Simulation summary

[HSE06] chalcopyrite silver selenogallate in I-42d: calculated minimum direct band gap = 1.40 eV, calculated E_gap with SO coupling = 1.36 eV [experimental value: band gap 1.76 eV (powder, room-temperature reflectance), band gap 1.83 eV]
[r²SCAN] BaSbO(BO3) in Pnma: VB1–VB2 splitting = 0.00 eV
[HSE06] copper vanadium fluoride CuVF6 in I4/mmm: calculated band gap = 3.46 eV
[r²SCAN] RhPd6Au intermetallic in P4/mmm: E_form = 0.00 eV atom⁻¹
[r²SCAN] cesium sodium indium oxide Cs2Na3InO4 in P21/c: 5p-projected electron count per Cs site in the occupied bands = 5.9, barycentre of the filled part of the Cs 5p band referenced to the valence band edge Ev = -7.92 eV, 5s-projected electron count per In site in the occupied bands = 0.8, barycentre of the filled part of the In 5s band referenced to the valence band edge Ev = -5.29 eV, 5p-projected electron count per In site in the occupied bands = 0.9, barycentre of the filled part of the In 5p band referenced to the valence band edge Ev = -1.61 eV
[r²SCAN] Sr3Ru4Ga4 intermetallic in I-43m, 99Ru Mössbauer spectrum: Ru isomer shift relative to Ru metal = -0.23 mm/s, electric quadrupole interaction parameter eQV_zz for ruthenium = -0.51 mm/s, ruthenium electric field gradient (Vzz) = -6.53 ×10²¹ V/m², Ru-site field-gradient asymmetry parameter = 0.00
[r²SCAN] Ca2PdIn3 in P63/mmc: E_form = -0.62 eV atom⁻¹
[r2SCAN+rVV10] Cs2Sn3Cl8 in C2/m: cesium electric field gradient (Vzz) = 5.01 ×10²¹ V/m², Cs-site field-gradient asymmetry parameter = 0.46, magnitude of the Cs quadrupole coupling constant = 0.416 MHz, highest NQR transition frequency for Cs = 0.087 MHz
[r²SCAN] Mg2(SeO3)F2 in Pnma: E_form = -2.58 eV atom⁻¹
[r²SCAN] Au4Ga3 in I4/mmm: Im ε_inter at ħω = 0.5 eV = 83, Im ε_inter at ħω = 0.75 eV = 67, Im ε_inter at ħω = 1 eV = 74, Im ε_inter at ħω = 1.25 eV = 46, Im ε_inter at ħω = 1.5 eV = 36, Im ε_inter at ħω = 2 eV = 23
[r²SCAN] lanthanum gallium silicide La4GaSi3 in Pmm2: C44 = 38.3 GPa, C55 = 32.2 GPa, C66 = 68.3 GPa
[r2SCAN+rVV10] strontium erbium selenide SrEr2Se4 in Pnma: electron DOS effective mass = 0.55 m₀, effective density of states for electrons at T = 300 K = 1e+19 cm⁻³, energy of the next conduction band above the lowest one = 0.27 eV, hole mass = 0.70 m₀, mdh* = 1.1 m₀, NV (300 K) = 3e+19 cm⁻³
[r²SCAN] molybdenum gallium aluminum carbide Mo4GaAlC2 in P-6m2: N(EF) = 0.54 per eV per atom
[r2SCAN+rVV10] C20H17N3O3 in P1: C44 = 3.0 GPa, C55 = 7.7 GPa, C66 = 8.1 GPa, C14 = -0.1 GPa, C15 = -3.5 GPa, C16 = 3.7 GPa
[r2SCAN+U] FeVO4 in Imma: 3d-projected electron count per Fe site in the occupied bands = 5.6, barycentre of the filled part of the Fe 3d band referenced to the valence band edge Ev = -5.86 eV, 3d-projected electron count per V site in the occupied bands = 2.9, barycentre of the filled part of the V 3d band referenced to the valence band edge Ev = -3.74 eV, 2p-projected electron count per O site in the occupied bands = 4.9, barycentre of the filled part of the O 2p band referenced to the valence band edge Ev = -2.85 eV
[r²SCAN] Sc3Cu2Ag in P4/mmm: reflectance at a wavelength of 450 nm = 32 %, reflectance at a wavelength of 550 nm = 38 %, reflectance at a wavelength of 633 nm = 47 %, reflectance at a wavelength of 650 nm = 49 %
[r²SCAN] NbV2Mo2 intermetallic in R-3m: real dielectric function ε1(633 nm) = -3.5, imaginary part of the dielectric constant at a wavelength of 633 nm = 31
[r²SCAN] strontium calcium copper oxide Sr2CaCu4O8 in Cmmm: Im ε_inter at ħω = 0.5 eV = 7.1, Im ε_inter at ħω = 0.75 eV = 2.0, Im ε_inter at ħω = 1 eV = 4.2, Im ε_inter at ħω = 1.25 eV = 6.3, Im ε_inter at ħω = 1.5 eV = 6.7, Im ε_inter at ħω = 2 eV = 4.8
[r²SCAN] BaMg11Au intermetallic in C2/m: volume-specific absorption cross-section σ_abs/V of a small sphere in H₂O (400–700 nm) = 12 μm²/μm³, volume-specific absorption cross-section σ_abs/V of a small sphere in H₂O (700–1350 nm) = 2.7 μm²/μm³
[r2SCAN+rVV10] indium tin telluride In2Sn2Te5 in C2/m: ΔE_hull = 98 meV/atom, atomisation energy per atom = 3.01 eV atom⁻¹, volumetric mass density = 5.68 g/cc, ΔHf (incl. SOC) = -0.254 eV atom⁻¹
[r2SCAN shifted to the HSE06 gap] cesium platinum sulfide Cs4PtS in P4/mmm: refractive index for 589 nm light polarised normal to the c axis = 2.29, refractive index at 589 nm for light polarized along c = 2.25
[r2SCAN+rVV10] Tl2PmTbS4 in P2/m (remark: 4f levels left out): calculated band gap = 1.73 eV
[r2SCAN+rVV10] gallium bismuth arsenide Ga2BiAs in P-4m2: first-neighbor distance r(Ga–As) = 2.51 angstrom, first-neighbor distance r(Ga–Bi) = 2.68 angstrom
[r²SCAN] CaAu4In2Al intermetallic in R-3m: Ca 3d PDOS at EF (states/eV/Ca atom) = 0.35, Au 5d PDOS at EF (states/eV/Au atom) = 0.067, In 5s PDOS at EF (states/eV/In atom) = 0.092, In 5p PDOS at EF (states/eV/In atom) = 0.39, Al 3p PDOS at EF (states/eV/Al atom) = 0.27